Simulation summary

Compound & Symmetry & Case & Method & Result & experiment \\
\hline
hexagonal ordered Ba0.5Sr0.5ThN2 & P-6m2, #187 & - & r²SCAN+rVV10 & low-frequency dielectric constant 45.4 & - \\
CaPd3P & Aea2 & - & PBEsol, at 300 K with vibrations & vibrationally corrected PBEsol equilibrium volume at 300 K 17.61 Å3/atom & - \\
orthorhombic BaZn2Ge2O7 & Cmcm, #63 & - & a learned potential, at 300 K with vibrations, on a structure that the potential relaxed and DFT didn't & V(300 K) from an ML potential including phonons 15.03 Å3/atom & - \\
hexagonal yttrium fluorosulfide & - & - & r²SCAN with independent particles and HSE06's gap, at long wavelengths & zero-frequency birefringence at the independent-particle level 0.074; static refractive index in the independent-particle approximation 2.08 & - \\
β-GaO(OH) & Pmn21 & - & r²SCAN+rVV10, harmonic & lowest zone-centre optical mode frequency calculated with r2SCAN (negative if imaginary) 157 cm⁻¹; highest Γ-point phonon frequency without LO-TO splitting (r2SCAN) 2597 cm⁻¹; lowest r2SCAN vibrational frequency among modes that double the unit cell (negative for an imaginary mode) 103 cm⁻¹; largest-magnitude imaginary frequency in the r2SCAN phonon spectrum (shown as negative, 0 if none) 0 cm⁻¹; highest r2SCAN phonon frequency 2804 cm⁻¹; ⟨ωph⟩ (r2SCAN) 715 cm⁻¹ & - \\
tetragonal KAg2PS4 & I-42m, #121 & - & GW (G₀W₀@r²SCAN) & calculated bandgap 2.49 eV & optical gap = 2.92 eV (at an unstated temperature, from a Tauc plot) \\
tetragonal Bi2OS2 & P4/nmm, #129 & start: r²SCAN & GW (G₀W₀@r²SCAN) & calculated bandgap 1.35 eV & optical gap = 0.99 eV (from a Tauc plot that assumes a direct transition, at an unstated temperature, by diffuse reflectance, on a powder) \\
NbI5Cl6 & P-1 & - & r²SCAN+rVV10 & crystal density 3.73 g/cm^3; signed distance to the hull of all other phases (positive above) 25 meV per atom; E_coh 2.64 eV per atom & - \\